DFT results

In experiments on undoped GaP0.5As0.5 (alloy, F-43m), the band gap is 2.0 eV (300 K). At the PBE0@PBE level, a neutral P-on-As antisite in CuPt-ordered GaP0.5As0.5 (supercell of 28 atoms) shows a theoretical max. energy gap near EF of 2.197 eV and a theoretical electronic gap between occupied and empty levels of 2.197 eV.
As measured, MoO3 (Pnma) has an electron affinity of 6.4 eV. According to vdW-DF-cx, a sheet of MoO3-II [P21/m] (1 layer) has an EA of 6.89 eV.
At the GGA-PBEsol level, HfTaC2 (11-20) [R-3m] (9.6 Å thick) shows a ⟨dNN⟩ of 2.164 Å, a height difference between the highest and lowest nuclei in the film of 7.909 Å and a min. internuclear distance of 2.071 Å.
According to rSCAN, the (010) surface of TaVO5 [P21/m] (3.7 Å film) has an EA of 5.13 eV.
At the DFT-LDA level, SnPtS2Te2 [P2/m] shows an electronic density of states near the Fermi level (within about 0.4 eV) of 0.301 states/eV per atom.
At the GGA-PBEsol level, ordered Hg0.8Zn0.2Se (11-20) [R3m] (8.5 Å thick) shows an ionization potential (IP) of 5.37 eV.
According to r2SCAN+rVV10, In4Se3S [Pm] has a me* of 0.13 m_e.
At the GGA-PBE level, Al2CS [R3m] shows a GH of 58.27 GPa, an aggregate Young's modulus Y (VRH) of 143.6 GPa, a single-crystal elastic constant C11 of 217.5 GPa, a single-crystal elastic constant C12 of 61.36 GPa and a single-crystal elastic constant C13 of 31.29 GPa.
According to r²SCAN, Lu4SO5 [C2] has a me* of 0.39 m_e.
At the SevenNet-0+D3(BJ) (machine-learned potential) level, an isolated sheet of LuTlAsCl [R3m] (1 ML) shows an E_f of -1.19 eV per atom.
At the GGA-PBE level, a substitutional Y impurity at the Hf site in Zn2HfO4 [Fd-3m] (1-in-4 replacement) (remark: doubtful: the moment doesn't fit the electron count, so bands are partly filled on this k-mesh) shows a total spin magnetic moment of the cell of 0.785 μ_B and a highest spin magnetic moment among all atomic sites of 0.083 μ_B.
As measured, undoped B6P (R-3m) has a band gap of 3.3 eV (300 K, indirect). According to GGA-PBEsol, the neutral B vacancy (next to 5 B and 1 P) in B6P [R-3m] (supercell of 28 atoms) has a theoretical max. energy gap near EF of 0.686 eV and a theoretical electronic gap between occupied and empty levels of 0.000 eV.
According to r²SCAN, orthorhombic PtSi (010) [Pnma] (9.0 Å thick) has an electronic density of states near the Fermi level (within about 0.4 eV) of 0.335 states/eV per atom.
At the GGA-PBE level, ordered CaZr0.5Hf0.5O3 [R3m] shows a directionally averaged hole effective mass (harmonic mean) of 1.530 m_e.
According to r2SCAN+D3(BJ), Pb3SnGe2P6 [P31m] has a volume per atom of 28.2 Å³/atom.
At the vdW-DF-cx level, a substitutional Pt impurity at the Rh site in Rh2O3 [R-3c] (1-in-16 replacement) (remark: doubtful) shows a total spin magnetic moment of the cell of 0.291 μ_B and a highest spin magnetic moment among all atomic sites of 0.069 μ_B.
At the rev-vdW-DF2 level, a substitutional Pb impurity at the Sb site in trigonal SbI3 (1-in-8 replacement) shows a substitutional energy of 0.03 eV.
As measured, SiO2 (P3121) has a formation enthalpy of -911 kJ/mol (α quartz, 298.15 K). At the SCAN level, quartz (SiO2) [P3121] (remark: doubtful: it includes the strain energy of another functional's geometry) shows an E_f of -3.08 eV per atom.
At the HSE06@PBE level, ordered Na1.5Li1.5Sb [P3m1] shows a theoretical min. direct gap of 1.510 eV.
According to GGA-PBEsol, ordered HgS0.5Se0.5 (110) [Pmc21] (3.7 Å thick) has a theoretical energy band gap of 0.86 eV.
At the GGA-PBE level, the neutral Cr vacancy (site 1 of 2) in WCr3O8 [Cmmm] (supercell of 24 atoms) shows an electronic density of states near the Fermi level (within about 0.4 eV) of 0.271 states/eV per atom, a total spin magnetic moment of the cell of 10 μ_B and a highest spin magnetic moment among all atomic sites of 2.269 μ_B.
According to rSCAN, TaWN2 [Pmm2] has an electronic density of states near the Fermi level (within about 0.4 eV) of 0.371 states/eV per atom.
At the r²SCAN level, the neutral Sn vacancy (site 1 of 2) in CuInSn2P4 [I-4] (supercell of 32 atoms) (remark: doubtful: the moment doesn't fit the electron count, so bands are partly filled on this k-mesh) shows a total spin magnetic moment of the cell of 0.555 μ_B and a highest spin magnetic moment among all atomic sites of 0.040 μ_B.
At the GGA-PBE level, Ta6Mo [C2/m] shows a theoretical energy band gap of 0.00 eV.